Computed values

Sn2Te2Se [R-3m] was studied in r²SCAN+rVV10, where its mean atomic volume equals 29.8 A^3/atom. Within r²SCAN+rVV10, zinc-blende MgS is found to have a mean atomic volume of 22.4 A^3/atom. Measurements on MgS (Fm-3m) find a volume of 17.61 Å³/atom (diffraction). ullmannite-type BiIrSe was studied in r²SCAN+rVV10, where its mean atomic volume equals 21.1 A^3/atom. Bi2MoO6 [Cmce] was studied in DFT-r2SCAN, where its mean atomic volume equals 13.4 A^3/atom. Measurements on Bi2MoO6 (Pca21) find a volume of 13.59 Å³/atom (diffraction). Within r²SCAN+rVV10, CdZnSn2Sb4 [I-4] is found to have a mean atomic volume of 32.7 A^3/atom. In2AlN3 [Cmc2_1] was studied in r²SCAN+rVV10, where its mean atomic volume equals 13.6 A^3/atom. Within vdW-DF3-opt2, Pt5Ag7 [P-3m1] is found to have a mean atomic volume of 16.1 A^3/atom. LiBaSbS3 [Pbam] was studied in DFT-r2SCAN, where its mean atomic volume equals 26.7 A^3/atom. In the lab, it shows a volume of 25.98 Å³/atom (293 K, diffraction).